Calculated properties

We ran r2SCAN+D3(BJ) on CuNCO (P2_1/m, no. 11) and found that its volume is 12.8 Å³/atom.

When PdRb2BrCl2I (Amm2, no. 38) is calculated with r2SCAN, the volume is 35.9 Å³/atom.

We ran SCAN on A15 trichromium silicide (+2% biaxial strain in the (001) plane) and found that its volume is 11.4 Å³/atom. When unstrained Cr3Si (Pm-3n) is measured, the volume is 11.81 Å³/atom (diffraction).

We ran rVV10 on argon (Fm-3m, no. 225) (at 4 GPa) and found that its volume is 25.6 Å³/atom.

We ran r2SCAN+rVV10 on C12H12N2Te2 (P-1, no. 2) (at 3 GPa) and found that its volume is 9.6 Å³/atom.

When the lithium rhodium selenide LiRhSe2 (P-3m1, no. 164) (at 8 GPa) is calculated with r2SCAN, the volume is 16.2 Å³/atom.

When Pd3InSn2 intermetallic (P-6m2, no. 187) (at 2 GPa) is calculated with r2SCAN, the volume is 20.2 Å³/atom.

When ZnIn2SnP4 (Pmm2) is calculated with HSE06, the volume is 24.3 Å³/atom.

When the gold silicide Au6Si (R-3m, no. 166) is calculated with HSE06, the volume is 17.3 Å³/atom.

We ran MACE-MPA-0+D3(BJ) (machine-learned potential) on ScAl2Ga2N5 (I-4m2) (-0.5% biaxial strain in the (001) plane) and found that its volume is 11.5 Å³/atom.

We ran PBEsol on the hafnium niobium oxide Hf3NbO8 (Cmmm, no. 65) (+4.5% uniaxial strain along [010]) and found that its volume is 10.8 Å³/atom.

When HgAg2GeO4 (Fmm2, no. 42) is calculated with r2SCAN, the volume is 15.2 Å³/atom.

When CaYPTe (R3m) is calculated with r2SCAN, the volume is 27.4 Å³/atom.

We ran PBEsol on the manganese iron gallium nitride Mn6FeGaN2 (Fm-3m, no. 225) and found that its volume is 9.9 Å³/atom.

When WPt2Co intermetallic (Cmcm, no. 63) (at 4 GPa) is calculated with PET-OMat-S (machine-learned potential), the volume is 14.1 Å³/atom.

We ran WC on the calcium platinum gallium silicide CaPt2GaSi (P4/nmm, no. 129) and found that its volume is 17.9 Å³/atom.